According to PBEsol, ZrGe2N4 (R3m) (+3% uniaxial strain along [0001], other dimensions held) has a nearest-neighbor distance averaged over all atoms of 1.984 Å, a shortest center-to-vertex distance in the Ge coordination polyhedron of 1.870 Å and a maximum distance from Ge to its first-shell neighbors of 2.124 Å.
According to PBE, Pb$_{3}$HgSe$_{4}$ (R$\bar{3}$m, No. 166) has a m$_{h}$* (harmonic average over directions) of 0.550 m0.
According to PBE, Cd$_{2}$SeTe (P3m1, No. 156) has an arithmetic mean of the Voigt and Reuss shear moduli of 12.72 GPa, a Young's modulus (Voigt–Reuss–Hill average) of 34.41 GPa, a c$_{11}$ of 56.49 GPa, a c$_{12}$ of 31.80 GPa and a c$_{13}$ of 27.04 GPa.
When PdSn (Pnma) is measured, the volume is 18.74 Å³/atom (diffraction). According to MACE-MPA-0 (machine-learned potential), PdSn (Pnma) has a volume per atom of 19.9 Å³/atom.
At the PBEsol level, HfNb$_{3}$Se$_{8}$ (Cmmm, No. 65) shows a D$_{calc}$ of 6.444 g/cm^3, a nearest-neighbor distance averaged over all atoms of 2.532 Å, a lattice parameter a of 8.957 Å, a lattice constant b of 8.971 Å, a unit-cell parameter c of 6.984 Å and a mean distance between the selenium site and the 3 closest atoms of 2.574 Å.
In experiments on PtFe3 (Pm-3m), the saturation moment per atom is 2.2 μB (Cu3Au (L1_2) type, ordered, extrapolated to 0 K, magnetization). According to r2SCAN+rVV10, L12 PtFe3 (Pm-3m) has a magnetization M of 2.33 μ_B/atom.
According to PBE, Mn$_{4}$ZnO$_{8}$ (C2/m, No. 12) has a lattice parameter a of 10.01 Å, a lattice constant b of 5.856 Å, a unit-cell parameter c of 6.044 Å, a D$_{calc}$ of 4.642 g/cm^3, a nearest-neighbor distance averaged over all atoms of 1.947 Å and a β (conventional cell) of 123.5 degrees.
At the PBEsol level, NbCoNiSi2 (I-4m2) shows a D$_{calc}$ of 7.054 g/cm^3, a nearest-neighbor distance averaged over all atoms of 2.330 Å, a lattice parameter a of 3.557 Å, a unit-cell parameter c of 9.923 Å and a mean distance between the niobium site and the 16 closest atoms of 2.909 Å.
According to PET-MAD-S 1.6 (machine-learned potential), Ca$_{2}$ZnN$_{2}$ (I4/mmm, No. 139) (+2.4% strain along the [110] axis, no transverse cell relaxation) has a ΔE vs. the undeformed cell of 3.850 meV atom⁻¹ and an applied uniaxial stress (σ > 0 for tension) of 3.093 GPa.
At the PBEsol level, CeFeCoGe$_{2}$ (I$\bar{4}$m2, No. 119) (under biaxial strain of +2% in the (001) plane) shows a ΔE vs. the undeformed cell of 9.682 meV atom⁻¹ and an average of the two in-plane principal stresses (tension taken as positive) of 4.952 GPa.
According to PBEsol, ZrSnO$_{4}$ (Cmmm, No. 65) (under biaxial strain of -3% in the (010) plane) has a ΔE vs. the undeformed cell of 43.16 meV atom⁻¹.
At the PET-OMAD-S (machine-learned potential) level, NaLiS$_{2}$ (P6$_{3}$/mmc, No. 194) (remark: without LO-TO splitting) shows a top zone-centre optical mode of 468 1/cm.